Calculated properties

Crystal; Symmetry; Functional; Remark; Result; measured
NbFe6Ge6; P6/mmm; GGA-PBE; -; E_f -0.18 eV per atom; -
K2CoCl4; P21/m; r2SCAN meta-GGA; -; calculated smallest direct gap 2.21 eV; -
Pb2TeS; R-3m; GGA-PBE; -; magnetic moment per atom 0.00 μB/atom; -
I-AuBr; -; r²SCAN+D4; -; "volumetric mass density 8.11 g/cm³; energy relative to competing phases 20 meV/atom"; AuBr (tetragonal): density 8.2 g/cm³ (298 K)
LaOsAl2; Cmcm; r2SCAN meta-GGA; -; volume per atom 20.8 Å³ per atom; -
Ca2Pt2Hg; Immm; r2SCAN meta-GGA; -; "volumetric mass density 10.01 g/cm³; energy relative to competing phases -28 meV/atom; E_coh 4.08 eV per atom; DOS at EF 0.42 per eV per atom"; -
Li2MnBr6; R-3; r²SCAN+rVV10; -; volume per atom 24.4 Å³ per atom; -
IrTeI; F-43m; rev-vdW-DF2; -; E_f -0.13 eV per atom; -
Co2TiO4; P4122; r²SCAN+U+rVV10; -; calculated energy gap 2.34 eV; -
LuFe4Hf3O12; P1; r²SCAN+U; -; "maximum local magnetic moment 3.98 μB; volume magnetization μ0M 0.00 T; energy gain of the FM state over the most stable alternative spin configuration -20 meV per magnetic atom"; -
PbTh2O4F2; P-3m1; r2SCAN meta-GGA; -; optical dielectric constant calculated with r2SCAN 4.08; -
PbCuF8; P-1; GGA-PBE; -; E_f -1.40 eV per atom; -
BaMg2Te3; Cmcm; r²SCAN+rVV10; -; volume per atom 31.6 Å³ per atom; -
CrSiP2N6; Cm; r2SCAN meta-GGA; -; "volumetric mass density 4.24 g/cm³; energy relative to competing phases 117 meV/atom; E_coh 4.95 eV per atom; DOS at EF 0.03 per eV per atom"; -
MgHfN2; I41/amd; r²SCAN+rVV10; -; "volumetric mass density 8.65 g/cm³; energy relative to competing phases -158 meV/atom; E_coh 6.27 eV per atom"; -
CrPS; Pmn21; r2SCAN meta-GGA; -; "maximum spin polarization of the current over all directions 0.0 %; maximum altermagnetic splitting ΔE_max 0.00 eV; average altermagnetic spin splitting 0.000 eV; energy of the lowest non-altermagnetic order relative to the lowest altermagnetic order -116.7 meV per magnetic atom"; -
Sr2MnO4; I4/mmm; r2SCAN meta-GGA; -; volume per atom 12.8 Å³ per atom; volume 12.80 Å³/atom (diffraction)
PbFCl-type HoSF; -; GGA-PBE; 4f moments left out; magnetic moment per atom 0.00 μB/atom; -
Mg4Pt3H2; I4/mmm; r2SCAN meta-GGA; -; E_f -0.61 eV per atom; -
ScRuB4; Cmmm; GGA-PBE; -; "modulus of elasticity in shear 173 GPa; elastic modulus 417 GPa"; -
Sm3Lu3MoTe2; P-62m; the free ion's multiplets; -; μ_eff (free f ion, 300 K) 1.6 μB; -
Ti(SeO3)2; P-3; r²SCAN+rVV10; -; bulk modulus K 30 GPa; -
LaTeBr; Pnma; HSE06 hybrid DFT; -; calculated energy gap 1.35 eV; -
ReO3; Fd-3m; GGA-PBE; -; magnetic moment per atom 0.24 μB/atom; -
SrNi2P4; I4/mmm; r2SCAN meta-GGA; -; volume per atom 16.9 Å³ per atom; -
ZnMnO2; Cm; r²SCAN+U; -; volume per atom 12.5 Å³ per atom; -
Ni2CoGa; I4/mmm; GGA-PBE; -; E_f -0.19 eV per atom; -
LiFe6PdN2; P4/mmm; r2SCAN meta-GGA; -; volume per atom 11.1 Å³ per atom; -
Cs3P7; Cm; r²SCAN+rVV10; -; "volumetric mass density 3.00 g/cm³; E_coh 3.22 eV per atom"; -
Sc2In3; P4/m; r2SCAN meta-GGA; -; bulk modulus K 69 GPa; -
Rb4LiTlO4; I222; HSE06 hybrid DFT; -; calculated energy gap 3.01 eV; -
Hf3Nb2Si3; P63/mcm; GGA-PBE; -; calculated energy gap 0.00 eV; -